Q: What does sX-LDA give for CoLiC₄O₄ (P4̄3m)?
A: The calculated maximum bandgap in the neighbourhood of the Fermi energy is 4.836 eV and the calculated ε(lowest unoccupied) − ε(highest occupied) is 4.836 eV.

Task: estimate the r2SCAN meta-GGA result for a (112̄0)-oriented TlOsO₃ surface (R3̄) (10.9 Å film).
Answer: electron affinity χ 4.27 eV

Q: What does r2SCAN meta-GGA give for the (110) surface of Ba2CdAsBi (Cmc21) (9.1 Å film)?
A: The γ_surf is 0.63 J/m^2.

Task: estimate the PET-OMAD-S (machine-learned potential) result for a neutral Sc vacancy (next to 6 S) in Sc₄SbS₃ (P6₃/mmc) (48-atom cell, from the pure elements).
Answer: energy of formation 1.94 eV

Q: What does DFT-LDA give for a (111)-oriented GaMg₃ surface (Pm3̄m) (12.4 Å film) (remark: doubtful: it includes the strain energy of another functional's geometry)?
A: The γ_surf is 0.74 J/m^2.

Q: What does r2SCAN meta-GGA give for the (10-10) surface of Mo2C (P-31m) (4.5 Å film)?
A: The vacuum work function is 4.24 eV.
When Mo2C (phase not stated) is measured, the work function is 4.74 eV.

Q: What does HSEsol+SOC give for the (110) surface of Ti2MoAl (P4/mmm) (13.7 Å film)?
A: The vacuum work function is 4.67 eV.

Q: What does HISS give for a neutral La-on-Sr antisite in Sr2LaCu9 (C2/m) (36-atom cell)?
A: The DOS near E_F (about ±0.4 eV) is 0.404 states/eV per atom.

Task: estimate the r²SCAN+rVV10 result for Nb8Ni (I4/mmm).
Answer: DOS near E_F (about ±0.2 eV) 0.932 states/eV per atom

Task: estimate the r2SCAN meta-GGA result for Ga substituting for Al (site 2 of 3) in FeAl6 (Cmcm) (1 in 24).
Answer: DOS near E_F (about ±0.4 eV) 0.312 states/eV per atom

Q: What does vdW-DF2 give for a neutral Si vacancy (site 3 of 4) in PtTi₃Si₄ (Pm) (32-atom cell)?
A: The DOS near E_F (about ±0.4 eV) is 0.628 states/eV per atom.

Q: What does r2SCAN meta-GGA give for a (010)-oriented AgLaBaS₃ surface (P2₁/m) (4.2 Å film)?
A: The ionisation energy is 4.44 eV.

Task: estimate the r²SCAN+D4 result for a neutral S vacancy (next to 1 La, 2 Na and 3 Sr) in LaSr₂NaS₄ (P2/m) (32-atom cell) (remark: doubtful: the moment doesn't fit the electron count, so bands are partly filled on this k-mesh).
Answer: net spin magnetization integrated over the cell 1.046 μ_B and highest spin moment of any atom 0.054 μ_B

Task: estimate the PBEsol+DMFT result for Fe₂VS₄ (Cm).
Answer: calculated band gap 0.00 eV

Task: estimate the DFT (PBEsol) result for a neutral As-on-S antisite (next to 1 S) in a sheet of AsS2 (30-atom cell).
Answer: thickness d from the bottommost to the topmost atom 3.038 Å and maximum change in position of a host atom 0.190 Å

Q: What does HSE12s+SOC give for the (001) surface of InGaAl2O6 (C2/c) (10.4 Å film)?
A: The ionisation energy is 8.21 eV.

Q: What does r2SCAN meta-GGA give for an Au-on-Rh substitution (next to 2 Al and 10 Rh) in AlRh₇ (Fm3̄m) (1 in 28) (remark: doubtful)?
A: The ΔE_sub is 0.63 eV.

Task: estimate the r2SCAN meta-GGA result for SnZr₆GeSi₂ (Amm2).
Answer: DOS near E_F (about ±0.4 eV) 0.701 states/eV per atom and E_mix (ref. Zr₃GeSi and Zr₃SnSi, both Cmmm) 6.500 meV/atom

Q: What does HSE06+D3 give for a sheet of HgHI (P1) (1 layer) (remark: doubtful)?
A: The direction-averaged hole mass m_h (harmonic mean) is 3.072 mₑ.

Q: What does r2SCAN meta-GGA give for Mg2PdAu3Zn10 (Cm)?
A: The heat of formation is -0.24 eV per atom.

Task: estimate the DFT (PBEsol) result for Zr₂O (P3̄m1).
Answer: mean atomic volume 15.7 Å^3/atom

Task: estimate the HSE06 hybrid DFT result for a neutral In interstitial in Ga₄In₃As₇ (R3) (28-atom cell).
Answer: calculated maximum bandgap in the neighbourhood of the Fermi energy 0.890 eV and calculated ε(lowest unoccupied) − ε(highest occupied) 0.000 eV

Task: estimate the HSE06 hybrid DFT result for a (100)-oriented Zn₂MgSe₂Te surface (Imm2) (8.3 Å film).
Answer: ionisation energy 6.32 eV

Q: What does HSEsol give for a neutral Nb vacancy in In₂CuNb (P4/mmm) (32-atom cell)?
A: The DOS near E_F (about ±0.4 eV) is 0.248 states/eV per atom.

Q: What does r2SCAN meta-GGA give for an O-on-F substitution (site 3 of 3) in CrSrF₅ (C2/c) (1 in 20)?
A: The lattice parameter a is 9.277 Å, the lattice parameter b is 6.706 Å, the c is 7.718 Å, the average distance from the impurity site to its closest neighbour is 1.649 Å and the change in cell volume per atom is -0.397 %.

Task: estimate the MGGAC result for K₅H₄F (Immm).
Answer: electron effective mass 0.67 mₑ

Task: estimate the r²SCAN+D3(BJ) result for WMoNb₂Se₈ (Pm).
Answer: lattice parameter a 5.860 Å, lattice parameter b 3.384 Å, c 12.92 Å, density ρ 7.196 g/cc, mean NN distance 2.559 Å and β (conventional cell) 98.66 degrees

Q: What does r2SCAN meta-GGA give for a (110)-oriented PdPt₈ surface (I4/mmm) (17.6 Å film)?
A: The vacuum work function is 5.70 eV.

Q: What does DFT (PBEsol) give for a (112̄0)-oriented Ga₂Zn₂SrBa₂ surface (R3̄m) (4.5 Å film)?
A: The γ_surf is 0.58 J/m^2.

Task: estimate the HSE06 hybrid DFT result for Sr2LaTaO6 (P21/c).
Answer: calculated maximum bandgap in the neighbourhood of the Fermi energy 5.342 eV and calculated ε(lowest unoccupied) − ε(highest occupied) 5.342 eV

Task: estimate the DFT (PBEsol) result for As substituting for S (next to 2 Cd and 2 Zn) in CdZn3S4 (P-4m2) (12.5% As) (remark: doubtful).
Answer: calculated maximum bandgap in the neighbourhood of the Fermi energy 1.026 eV
As measured, Cd0.25Zn0.75S (alloy, P63mc) has a band gap of 3.2 eV (film, optical absorption).

Task: estimate the HISS result for V4O2HF7 (P1) (remark: doubtful).
Answer: direction-averaged hole mass m_h (harmonic mean) 5.335 mₑ